{"compound": "W3GeSi5(010)", "space_group": "Fmm2", "system": "6.9 Å slab", "method": "DFT-r2SCAN", "theoretical E_gap [eV]": 0.00}
{"compound": "InGaSSe", "space_group": "R3m", "system": "sheet, 2 layers", "method": "PBE+D3(BJ)", "average nearest-neighbour interatomic distance [angstrom]": 2.513, "thickness excluding van der Waals radii [angstrom]": 13.07, "average spacing between neighboring layers [angstrom]": 8.029}
{"compound": "brucite-type H2CdO2", "system": "2D slab, number of layers: 4", "method": "PBEsol+D3(BJ)", "orientationally averaged effective hole mass (harmonic average) [m0]": 0.992}
{"compound": "YScIn2N4(010)", "space_group": "Cm", "system": "5.0 Å slab", "method": "DFT-PBE", "remark": "doubtful: it includes the strain energy of another functional's geometry", "surface energy γ [J m-2]": 1.98}
{"compound": "Pd3B", "space_group": "Pnma", "method": "r2SCAN+rVV10", "density of electronic states g(E) within roughly 0.4 eV on either side of the Fermi level [states/eV per atom]": 0.365}
{"compound": "Fe4Ni3(110)", "space_group": "C2/m", "system": "11.8 Å slab", "method": "RPBE", "vacuum work function [eV]": 4.12}
{"compound": "ordered GaTe0.5Se0.25S0.25", "space_group": "P3m1", "system": "point defect Hg_Ga (site 3 of 4), Hg doping level: 6.25%", "method": "PBE+D3(BJ)", "remark": "doubtful: the moment doesn't fit the electron count, so bands are partly filled on this k-mesh", "total spin moment m_s of the cell [μB]": 0.551, "maximum local spin moment [μB]": 0.029}
{"compound": "BaZn2", "space_group": "Imma", "method": "DFT-PBE", "lattice constant a [angstrom]": 4.529, "lattice parameter b [angstrom]": 7.766, "c-axis lattice parameter [angstrom]": 9.807}
{"compound": "Ba3GaN3(0001)", "space_group": "P63/m", "system": "11.4 Å slab", "method": "LAK", "IP [eV]": 2.94}
{"compound": "ordered WS0.75Se1.25", "space_group": "P3m1", "system": "point defect V_W⁰ (site 1 of 4), simulation box of 36 atoms", "method": "PBE+D3(BJ)", "average nearest-neighbor outward relaxation at the defect site [angstrom]": -0.081, "max. displacement of host atoms [angstrom]": 0.084}
{"compound": "hcp elemental cadmium(0001)", "system": "10.6 Å slab", "method": "PBEsol+D3(BJ)", "vacuum work function [eV]": 3.94, "expt.": "Cd (P63/mmc): work function 4.08 eV"}
{"compound": "LiBeIrCu(110)", "space_group": "F-43m", "system": "3.9 Å slab", "method": "DFT-r2SCAN", "remark": "doubtful: it includes the strain energy of another functional's geometry", "surface energy γ [J m-2]": 1.34}
{"compound": "LaYTa2O8", "space_group": "P2", "method": "HSEsol", "theoretical maximum gap around the Fermi energy [eV]": 5.450, "theoretical energy gap between occupied and unoccupied states [eV]": 5.450}
{"compound": "Cd2ZnSeTe2", "space_group": "Imm2", "system": "vanadium replacing zinc, site fraction 1/5", "method": "DFT-PBE", "total spin moment m_s of the cell [μB]": 2.998, "maximum local spin moment [μB]": 2.765}
{"compound": "layered LiTiO2", "space_group": "R-3m", "system": "(11-20) surface, 5.8 Å film", "method": "DFT-r2SCAN", "vacuum work function [eV]": 2.75}
{"compound": "cadmium(II) telluride", "system": "(110) thin film, about 9 Å thick, with sulfur in place of the outermost tellurium", "method": "HSE06@PBE", "electron affinity [eV]": 4.26}